A (010) slab of Cr₂VBO₆ (No. 62) was studied in r2SCAN, where its surface formation energy equals 1.57 J m⁻².

Fe6Ga2Al (C2/m) was studied in r2SCAN, where its K0 equals 156 GPa.

Within HSE06+D3, AgCdSCl (No. 115) is found to have a volume of 23.6 A^3/atom.

YPbSnGe (No. 63) was studied in r2SCAN, where its enthalpy of formation equals -0.42 eV atom⁻¹.

KMgAs (No. 129) was studied in HSE06, where its computed band gap Eg equals 2.02 eV.

Within G₀W₀@r²SCAN, scheelite-type HfGeO₄ is found to have a min. Eg^dir (G0W0, r2SCAN start) of 6.97 eV and a ΔEg (direct minus fundamental, G0W0 from r²SCAN) of 0.11 eV.

Pt₄Ga₃Ge₄ (No. 186) was studied in LDA, where its K0 equals 142 GPa.

A (110) slab of TiAl₂Si (No. 139) was studied in r2SCAN, where its vacuum work function equals 4.03 eV.

Within r2SCAN, YCu₄Be (No. 187) is found to have a crystal density of 6.95 g/cc, an E_coh of 4.08 eV atom⁻¹ and an electronic density of states at the Fermi level N(EF) of 0.569 per eV per atom.

Within HSE06, rock-salt MgTe is found to have a computed Eg^dir of 3.09 eV and a computed band gap including spin-orbit coupling of 0.77 eV. As measured, MgTe (F-43m) has a band gap of 3.6 eV. As measured, MgTe (zincblende, F-43m) has a band gap of 3.4 eV (direct, low temperature).

Within r2SCAN, Gd₂GaHf₃N₃ (No. 63) is found to have a max. atomic moment of 6.95 Bohr magnetons, a magnetic polarization J of 0.00 T, a magnitude of the spin polarization at the Fermi level of 0.00 % and a FM stabilisation energy against the most favourable competing order of -16 meV per magnetic atom.

CaTi2O5 (Pnma) was studied in r2SCAN, where its shear modulus of elasticity equals 45 GPa and its E-modulus equals 118 GPa.

A (0001) slab of Hf₂Al₃C₄ (No. 194) was studied in r2SCAN, where its surface formation energy equals 1.69 J m⁻².

Within r2SCAN, ZrNb₂O₇ (No. 15) is found to have a K0 of 132 GPa.

Within PBEsol, a (111) slab of PdAl₃ (No. 63) is found to have a surface formation energy of 1.21 J m⁻².

Sr₁₁CaSi₄Se₁₀ (No. 11) was studied in r2SCAN, where its volume equals 29.8 A^3/atom.

Within r²SCAN+U, Sr2GeVO6 (I4/mmm) is found to have a computed Eg^dir of 1.01 eV.

Within r2SCAN, Ba₄Zn₂O (No. 129) is found to have a shear modulus of elasticity of 6 GPa and an E-modulus of 16 GPa.

Within PBEsol, ThGe (No. 225) is found to have a mean formation energy of a set of vacancies of 3.43 eV.

A (121) slab of HgCdNb₂O₇ (No. 46) was studied in r2SCAN, where its surface formation energy equals 1.06 J m⁻².

Within r2SCAN, SrHf₂Ta₄N₁₀ (No. 38) is found to have a net spin moment of 0.00 Bohr magnetons per atom.

W₂Te₂SeS (No. 4) was studied in r²SCAN+rVV10, where its volume equals 23.2 A^3/atom.

Mg₃Se₂S (No. 164) was studied in r²SCAN+rVV10, where its volume equals 19.3 A^3/atom.

Y₃BiO₆ (No. 2) was studied in r2SCAN, where its crystal density equals 6.04 g/cc, its formation energy with respect to competing phases equals 83 meV atom⁻¹ and its E_coh equals 6.32 eV atom⁻¹.

Within HSE06, BaCaCuH₅ (No. 40) is found to have a computed band gap Eg of 3.05 eV.

Within r2SCAN, Ta₇N₉ (No. 71) is found to have an enthalpy of formation of -1.20 eV atom⁻¹.

Within r2SCAN, Hf8Al2Bi2N5 (P-3m1) is found to have a volume of 16.4 A^3/atom.

A (0001) slab of Cu₃In₃SnBi₂ (No. 156) (slab: large) was studied in r2SCAN, where its DFT-r2SCAN adsorption energy of atomic hydrogen equals 0.56 eV.

GaPaSe₄ (No. 125) was studied in r2SCAN, where its computed band gap Eg equals 0.75 eV.

Sr₂MnTiO₆ (No. 123) was studied in PBEsol, where its net spin moment equals 0.00 Bohr magnetons per atom.

LiSrCaMg₂AlN₄ (No. 11) was studied in r²SCAN+U ΔSCF, scaled to measurement, where its predicted lowest Ce³⁺ 4f → 5d excitation energy equals 1.80 eV.

LaAlN₂ (No. 122) was studied in HSE06+D3, where its net spin moment equals 0.00 Bohr magnetons per atom.